First-principles data

MACE-MPA-0 (machine-learned potential) run on YHfCoGe2 in I-4m2 finished: mean atomic volume = 19 Å³/atom
PBEsol run on Al6BAs7 in R3m, +0.75% biaxial strain in the (0001) plane finished: mean atomic volume = 22 Å³/atom
optB86b-vdW run on SnFeNbLi in F-43m, -0.5% biaxial strain in the (001) plane finished: mean atomic volume = 14 Å³/atom
r²SCAN run on AlLuH6 in R-3m finished: mean atomic volume = 8 Å³/atom
rVV10 run on C2H8MgN2O4S2 in P21/c, at 8 GPa finished: mean atomic volume = 9 Å³/atom; vs experiment: C2H8MgN2O4S2 (P21/c) at ambient pressure: volume = 12.83 Å³/atom (diffraction)
rev-vdW-DF2 run on NbHfSe2Te2 in C2/m finished: mean atomic volume = 26 Å³/atom
r²SCAN run on Cu3AgCd2Si2S8 in C2 finished: mean atomic volume = 20 Å³/atom
HSE06 run on Na3VTe4 in R3m, at 6 GPa finished: mean atomic volume = 25 Å³/atom